Simulation summary

CdZnSe2 (No. 160), (11-20) facet, 4.1 Å slab / HSE06@PBE / calculated band gap 3.0 eV [expt.: bulk CdZnSe2 (alloy, F-43m): band gap = 2.1 eV (experimental value quoted from Adachi's 2009 compilation)]
zircon-type hafnium orthosilicate, (110) facet, 7.0 Å slab / DFT-PBEsol / calculated band gap 4.2 eV [expt.: bulk HfSiO4 (amorphous): band gap = 6.0 eV]
BiSi2NbO8 (No. 119), (100) facet, 3.4 Å slab / PBE0@PBE / calculated band gap 3.8 eV
HfSiS (No. 129), (100) facet, 5.3 Å slab / WC / calculated band gap 0.0 eV [expt.: bulk HfSiS (PbFCl-type tetragonal, P4/nmm): band gap = 0 eV (metallic, no gap)]
CaBi2, (001) film, ~9 Å thick, outermost Ca replaced by La / DFT-r2SCAN / calculated band gap 0.0 eV
Hf3Se5Te, sheet / DFT-HSE06 / calculated band gap 0.8 eV
NbMo2 (No. 164), (10-10) facet, 11.6 Å slab / DFT-PBEsol / calculated band gap 0.0 eV
Hf4ZrSe10 (No. 12) / HSE06@PBE / calculated band gap 1.2 eV
wurtzite cadmium(II) selenide (No. 186), (10-10) facet, 15.2 Å slab / HSE06@PBE / calculated band gap 1.7 eV [expt.: bulk CdSe (P63mc): band gap = 1.7 eV (300 K)]
Li2NbBiO6 (No. 148), (11-20) facet, 10.4 Å slab / DFT-PBE / calculated band gap 0.9 eV
antifluorite Rb2Se (Fm-3m), (111) surface, 18.4 Å film / DFT-PBE / calculated band gap 1.7 eV
Tl4Al4P4SbAs3 (P3m1) / DFT-r2SCAN / calculated band gap 0.0 eV
Ge2Si3 (No. 12), (001) facet, 5.4-Å-thick slab passivated with hydrogen / DFT-PBE / calculated band gap 2.1 eV
MgCd2SeTe2 (No. 8), (010) facet, 4.5 Å slab / DFT-PBEsol / calculated band gap 2.3 eV
ScInN2 (No. 59) / DFT (LDA) / calculated band gap 1.7 eV
Hg5S3Te2 (No. 160), (11-20) facet, 4.4 Å slab / DFT-r2SCAN / calculated band gap 1.6 eV
Sr2ZrNbO6 (No. 83) / DFT-PBEsol / calculated band gap 0.0 eV
Cd8SeSTe6 (No. 8) / r2SCAN+D4 / calculated band gap 0.9 eV
YScInN3 (No. 44) / DFT-r2SCAN / calculated band gap 1.6 eV
GeSiO4 (No. 5) / DFT (LDA) / calculated band gap 4.3 eV
face-centered cubic elemental tin, (110) facet, 8.4 Å slab / DFT (LDA) / calculated band gap 0.0 eV [expt.: bulk Sn (α (gray tin), Fd-3m): band gap = 0.0 eV (zero-gap)]
Cd9ZnHg2S12 (No. 8) / PBE0@PBE / calculated band gap 2.6 eV
SnPtTe4, (110) film, approx. thickness: 11 Å, orientation: {100} (parent cubic basis), substitution: Hf for outermost Pt / DFT-HSE06 / calculated band gap 0.5 eV
Bi2Te2Se (No. 166) / r2SCAN+D3(BJ) / calculated band gap 0.3 eV [expt.: band gap = 0.3 eV (kawazulite, rhombohedral tetradymite-type, single crystal, 295 K, infrared reflectance with Kramers-Kronig analysis)]
MnP-type PdGe (Pnma), (010) surface, 7.2 Å film / DFT-r2SCAN / calculated band gap 0.0 eV
HfSnO4 (No. 31) / HSE06@PBE / calculated band gap 4.1 eV
trisilicon tetranitride (Si3N4), (0001) film, ~7 Å thick, outermost N replaced by P / HSE06@PBE / calculated band gap 2.8 eV
PbZr3O4F6 (Fm-3m) / HSE06@PBE / calculated band gap 4.2 eV
SnGeO4 (No. 18) / HSE06@PBE / calculated band gap 2.6 eV
cristobalite silicon dioxide (No. 92), (100) facet, 10.1 Å slab / DFT (LDA) / calculated band gap 2.6 eV [expt.: bulk SiO2 (quartz, P3121): band gap = 9.0 eV (approximate)]
NbRu2Ti (No. 225), (110) facet, 4.4 Å slab / DFT-r2SCAN / calculated band gap 0.0 eV
K2HgO2 (I4/mmm) / HSE06@PBE / calculated band gap 3.6 eV